Calculated properties

| crystal | symmetry | system | functional | remark | result | expt. |
|---|---|---|---|---|---|---|
| Co$_{2}$Mo$_{2}$Si$_{3}$Ge | P4mm, No. 99 | - | DFT (r2SCAN) | - | average DOS within approximately ±0.2 eV of the Fermi level 0.748 states/eV per atom | - |
| Mg$_{2}$YSbO$_{6}$ | R3, No. 146 | - | DFT (r2SCAN) | - | Hill-averaged shear modulus G$_{H}$ 84.04 GPa; Young's modulus E in the Hill approximation 213.0 GPa; elastic stiffness constant C$_{11}$ 279.8 GPa; elastic stiffness constant C$_{12}$ 116.2 GPa; elastic stiffness constant C$_{13}$ 88.26 GPa | - |
| Cu$_{6}$BiSbSe$_{8}$ | Amm2, No. 38 | +1.2% biaxial strain in the (001) plane | DFT (r2SCAN) | - | strain energy per atom 1.029 meV atom⁻¹; average of the two in-plane principal stresses (tension taken as positive) 0.580 GPa | - |
| In$_{6}$S$_{7}$ (hexaindium heptasulfide) | P2$_{1}$/m, No. 11 | -2.25% biaxial strain in the (010) plane | PBE0 | doubtful | computed band gap 1.2 eV | unstrained In6S7 (P21/m): band gap 0.93 eV (optical band-edge spectroscopy) |